r²SCAN gives the (111) surface of δ-NiIn (space group Pm-3m) (no spin) a γ_surf of 1.20 J/m^2.

HSE06 gives Li2CoN (space group P-3m1, #164) a calculated energy gap of 0.78 eV.

r²SCAN predicts that Al6CON4 (space group P2_1, #4) has a calculated energy gap of 4.24 eV.

band alignment in G0W0 (on r2SCAN's bands) predicts that the (110) surface of Y2O2(CO3) (space group Cmcm) has an ionisation potential of the most stable crystal face from one-shot GW of 8.39 eV and an electron affinity χ of the lowest-energy surface from G_0W_0 of 1.41 eV.

r2SCAN+U predicts that Y7TiGeW7O32 (space group P1, #1) has a mass density of 7.05 g/cm^3 and an E_hull (compound itself excluded from the hull) of 92 meV per atom.

the study of doping limits (r2SCAN+rVV10, against HSE06's band edges) predicts that Cu2HgSiTe3Se (space group Cm, #8) has a CBM energy minus n-type Fermi-level pinning energy of 0.30 eV and a p-type dopability limit above the valence band edge of -0.16 eV.

RPBE predicts that the Sc3CSe2(01-12) surface (space group P-3m1, #164) has a N adsorption energy (RPBE) of -0.90 eV.

HSE06 predicts that Y2GeO5 (space group C2/c) has a calculated Eg (direct) of 5.83 eV.

r²SCAN predicts that ThMnCu4 (space group F-43m, #216) has a shear elastic modulus of 45 GPa and a Young's modulus (Y) of 120 GPa.

a search for surface states (r2SCAN) predicts that Dy2Ge3O9 (space group P-1) (remark: 4f levels left out) has a calculated total in-gap energy width of surface states of 0.55 eV, a calculated band gap narrowing due to occupied surface states of 0.52 eV and a calculated energy depth to which empty surface states extend into the bandgap of 0.03 eV.

a fit to the RPA's screening (on r2SCAN's bands) gives BeWO4 (space group F-43m, #216) a screening parameter μ of 1.18 Å⁻¹.

r²SCAN predicts that a neutral Ir monovacancy in Y3IrSn2 (space group Pnma, #62) (iridium-rich environment) has an E_f of 1.60 eV.

r2SCAN+rVV10 predicts that K2Pt3Ge4 (space group I4/mmm) has a total magnetic moment per atom of 0.00 μ_B/atom.

r²SCAN gives the Nb3GaSi5(13-1) surface (space group C2, #5) a γ_surf of 2.02 J/m^2.

r2SCAN+U gives Y2HgMn4Te4O24 (space group P-1, #2) a total magnetic moment per atom of 0.00 μ_B/atom.

r²SCAN gives the Cu2CdGeO4(001) surface (space group P2/c, #13) a γ_surf of 0.62 J/m^2.

r2SCAN+rVV10 predicts that the Ac2MgHfSe6(110) surface (space group P2_1/c, #14) has a γ_surf of 0.76 J/m^2.

r²SCAN predicts that LiSiB (space group P6_3mc, #186) has a formation energy per atom of -0.11 eV per atom.

r²SCAN gives HfTi4C4N (space group R-3m) a shear elastic modulus of 200 GPa and a Young's modulus (Y) of 479 GPa. Measurements on HfTi4C4N (alloy, Fm-3m) find a Young's modulus of 460 GPa (sound velocity).

r2SCAN+rVV10 predicts that Zn2In2GaAs3Te2 (space group C2, #5) has a total magnetic moment per atom of 0.00 μ_B/atom.

r²SCAN predicts that Li2Sr2Mg2SiTe3 (space group Pm, #6) has a mass density of 3.75 g/cm^3, an E_hull (compound itself excluded from the hull) of 109 meV per atom and an energy of cohesion of 3.29 eV per atom.

PBEsol gives the LaNiZn(10-10) surface (space group P-62m, #189) (spin polarisation off) a γ_surf of 1.15 J/m^2.

r2SCAN+rVV10 predicts that the Ta2Ni10BiSe3(001) surface (space group Amm2, #38) (spin polarisation off) has a γ_surf of 0.33 J/m^2.

r²SCAN predicts that NaLi3O2 (space group P4/nmm) has a mass density of 2.35 g/cm^3, an E_hull (compound itself excluded from the hull) of 9 meV per atom and an energy of cohesion of 3.73 eV per atom.